First-principles data

| formula | symmetry | functional | remark | result | expt. |
|---|---|---|---|---|---|
| sarcopside iron(II) phosphate | No. 14 | r2SCAN+U | the magnetic order is undecided | highest magnetic moment on any atom 3.49 μB; magnetization 0.31 T; energy change from FM to the most stable non-FM ordering -9 meV per magnetic atom | - |
| YWN2 | No. 194 | r2SCAN meta-GGA | the magnetic order is undecided | highest magnetic moment on any atom 0.17 μB; magnetization 0.15 T; spin polarization ratio at the Fermi energy (absolute value) 6 % | - |
| HoNi2Si3 | No. 139 | r2SCAN meta-GGA | 4f moments left out; the magnetic order is undecided | highest magnetic moment on any atom 0.37 μB; magnetization 0.00 T; spin polarization ratio at the Fermi energy (absolute value) 0.00 %; energy change from FM to the most stable non-FM ordering -1 meV per magnetic atom | - |
| Ag8WSb7S8 | No. 8 | r2SCAN+rVV10 | - | highest magnetic moment on any atom 1.22 μB; magnetization 0.00 T; energy change from FM to the most stable non-FM ordering -24 meV per magnetic atom | - |
| KGd2CuS4 | No. 63 | r2SCAN meta-GGA | - | highest magnetic moment on any atom 6.95 μB; magnetization 0.00 T; energy change from FM to the most stable non-FM ordering -4 meV per magnetic atom | - |
| MnAu8Sc7S16 | C2/m | r2SCANh | the magnetic order is undecided | highest magnetic moment on any atom 3.88 μB; magnetization 0.06 T; energy change from FM to the most stable non-FM ordering 0.0 meV per magnetic atom | - |
| Yb2V2O7 pyrochlore | - | r2SCAN meta-GGA | - | highest magnetic moment on any atom 0.77 μB; magnetization 0.00 T; energy change from FM to the most stable non-FM ordering -4 meV per magnetic atom | net moment 0.482 μB/atom (give or take 0.1, at 4.2 K, by bulk magnetic measurements) |
| MnPd7Ge2 | I4/mmm | r2SCAN meta-GGA | - | highest magnetic moment on any atom 4.27 μB; magnetization 0.00 T; spin polarization ratio at the Fermi energy (absolute value) 0.00 %; energy change from FM to the most stable non-FM ordering -25 meV per magnetic atom | - |
| BaCuGa | No. 187 | r2SCAN meta-GGA | the magnetic order is undecided | highest magnetic moment on any atom 0.10 μB; magnetization 0.09 T; spin polarization ratio at the Fermi energy (absolute value) 3 % | - |
| knebelite (MnFeSiO4) | - | r2SCAN+U | - | highest magnetic moment on any atom 4.22 μB; magnetization 0.00 T; energy change from FM to the most stable non-FM ordering -18 meV per magnetic atom | - |
| Lu8Y7MoO18(O2)7 | No. 8 | r2SCAN meta-GGA | the magnetic order is undecided | highest magnetic moment on any atom 0.42 μB; magnetization 0.02 T; energy change from FM to the most stable non-FM ordering 0.0 meV per magnetic atom | - |
| TiBe15Si16As32 | No. 82 | r2SCAN meta-GGA | the magnetic order is undecided | highest magnetic moment on any atom 1.22 μB; magnetization 0.02 T; energy change from FM to the most stable non-FM ordering 0.0 meV per magnetic atom | - |
| mercury ferrite (HgFe2O4) | No. 227 | r2SCAN+U+rVV10 | - | highest magnetic moment on any atom 4.00 μB; magnetization 0.00 T; energy change from FM to the most stable non-FM ordering -31 meV per magnetic atom | - |
| Ti5Sb3N | No. 193 | r2SCAN meta-GGA | the magnetic order is undecided | highest magnetic moment on any atom 0.13 μB; magnetization 0.04 T; spin polarization ratio at the Fermi energy (absolute value) 28 %; energy change from FM to the most stable non-FM ordering 2 meV per magnetic atom | - |
| Pb15Zr16ReO48 | No. 8 | r2SCAN meta-GGA | the magnetic order is undecided | highest magnetic moment on any atom 0.46 μB; magnetization 0.01 T; energy change from FM to the most stable non-FM ordering 0.0 meV per magnetic atom | - |
| Ba8MnNb7O28 | No. 8 | r2SCAN meta-GGA | the magnetic order is undecided | highest magnetic moment on any atom 1.42 μB; magnetization 0.03 T; energy change from FM to the most stable non-FM ordering 0.0 meV per magnetic atom | - |